Al<sub>5</sub>C<sub>3</sub>N (P6<sub>3</sub>mc, #186), +3% biaxial (10-10) strain at constant perpendicular cell length / AM05 / calculated band gap E<sub>g</sub> 0.51 eV [measured: unstrained Al5C3N (alloy, P63/mmc): band gap 2.2 eV]
Ca<sub>3</sub>As<sub>2</sub>P (P-62m, #189), +1.5% uniaxial deformation along [0001] / HSE06 hybrid DFT / calculated band gap E<sub>g</sub> 0.43 eV
MgCs<sub>2</sub>I<sub>4</sub> (I4/mmm, #139) / HSE06 hybrid DFT / calculated band gap E<sub>g</sub> 3.55 eV
Hg3Zn2Se5 (R3m) / HSE06 hybrid DFT / calculated band gap E<sub>g</sub> 0.41 eV
zinc-blende GaSb (F-43m) / B3LYP / calculated band gap E<sub>g</sub> 0.97 eV [measured: band gap 0.75 eV (zincblende, 300 K, direct)]
ordered GaSi<sub>0.25</sub>Ge<sub>0.75</sub>Te (Cm, #8) / HSE06 hybrid DFT / calculated band gap E<sub>g</sub> 0.96 eV
In2Ga4PAs5 (Pmm2), -1.2% uniaxial strain along [001] / HSE06 hybrid DFT / calculated band gap E<sub>g</sub> 1.07 eV
ordered GaP<sub>0.8</sub>Sb<sub>0.2</sub> (I-4, #82), at the lattice parameters of In<sub>5</sub>P<sub>4</sub>Sb / HSE06 hybrid DFT / calculated band gap E<sub>g</sub> 0.32 eV
ordered Ga<sub>0.5</sub>Al<sub>0.5</sub>Sb (P3m1, #156), -1% uniaxial deformation along [0001] / TASK / calculated band gap E<sub>g</sub> 0.84 eV
NiCoLaAs<sub>2</sub> (I-4m2, #119), -2% uniaxial deformation along [001] / HSE06 hybrid DFT / calculated band gap E<sub>g</sub> 0.00 eV
AcCsTeSe (R3m, #160), +1% uniaxial deformation along [11-20] / HSE06 hybrid DFT / calculated band gap E<sub>g</sub> 2.75 eV
CoPtO<sub>2</sub> (R-3m, #166), shear strain of +3% between the [1-100] and [11-20] directions / DFT (PBEsol) / calculated band gap E<sub>g</sub> 0.00 eV [measured: unstrained CoPtO2 (delafossite 3R, R-3m): band gap 0 eV (metallic, no gap)]
Ga<sub>4</sub>AlAs<sub>2</sub>Bi<sub>3</sub> (Imm2, #44) / HISS / calculated band gap E<sub>g</sub> 0.00 eV
NiCoBaSb<sub>2</sub> (I-4m2, #119) / HSE06 hybrid DFT (remark: doubtful: it relaxed to a cell whose proportions differ from the given one's by over 8%) / calculated band gap E<sub>g</sub> 0.00 eV
TaGaBa<sub>2</sub>O<sub>6</sub> (Fm-3m, #225) / DFT (PBEsol) / calculated band gap E<sub>g</sub> 3.99 eV
ZrLa<sub>2</sub>SrO<sub>6</sub> (R3, #146) / mBEEF / calculated band gap E<sub>g</sub> 4.89 eV
TaPt (Cmcm), +1.5% biaxial strain in the (010) plane / r2SCAN meta-GGA / calculated band gap E<sub>g</sub> 0.00 eV [measured: unstrained TaPt (phase not stated): band gap 0 eV (a metal, no gap)]
CdMg4SSe4 (I-4m2) / HSE06 hybrid DFT / calculated band gap E<sub>g</sub> 3.02 eV
AuPN<sub>2</sub> (I-42d, #122) / DFT (PBEsol) / calculated band gap E<sub>g</sub> 0.57 eV
TiMoSSe3 (P3m1), -0.8% biaxial strain in the (0001) plane / HISS (remark: doubtful) / calculated band gap E<sub>g</sub> 0.32 eV
BiSr<sub>4</sub>As (Cmcm, #63) / DFT-LDA / calculated band gap E<sub>g</sub> 0.00 eV
NbBSe (R-3m, #166), uniaxial [1-100] strain of +1.5%, laterally clamped / optB88-vdW / calculated band gap E<sub>g</sub> 0.00 eV
MnCaF<sub>6</sub> (R-3m, #166) / RS-DDH / calculated band gap E<sub>g</sub> 6.77 eV
HgZnCd<sub>4</sub>Se<sub>6</sub> (Cm, #8) / DFT-LDA (remark: doubtful: the gap is so narrow that the bands may be crossed or inverted) / calculated band gap E<sub>g</sub> 0.11 eV
Al<sub>3</sub>PAs<sub>2</sub> (P3m1, #156), +1% uniaxial deformation along [1-100] / DSH / calculated band gap E<sub>g</sub> 2.17 eV
GaLiSSe (I2<sub>1</sub>2<sub>1</sub>2<sub>1</sub>, #24), -3% biaxial (010) strain at constant perpendicular cell length / r2SCANh / calculated band gap E<sub>g</sub> 3.96 eV
V2GaC (P63/mmc), -1.5% biaxial strain in the (0001) plane / MS-PBEl / calculated band gap E<sub>g</sub> 0.00 eV
CuAu<sub>2</sub>Si (P4/mmm, #123) / sX-LDA / calculated band gap E<sub>g</sub> 0.00 eV
Ga<sub>2</sub>NP (Pmc2<sub>1</sub>, #26), at the lattice parameters of Al<sub>2</sub>NP / r2SCAN meta-GGA / calculated band gap E<sub>g</sub> 0.68 eV
VZrSe<sub>2</sub>Te<sub>2</sub> (P3m1, #156) / PBEsol+DMFT / calculated band gap E<sub>g</sub> 0.00 eV
ordered Al<sub>0.5</sub>Ga<sub>0.5</sub>N (R3m, #160), +1.6% equibiaxial strain in (0001) / DFT (PBEsol) / calculated band gap E<sub>g</sub> 2.40 eV
Ir<sub>2</sub>NbTiCa (I-4m2, #119) / HSE06 hybrid DFT / calculated band gap E<sub>g</sub> 0.00 eV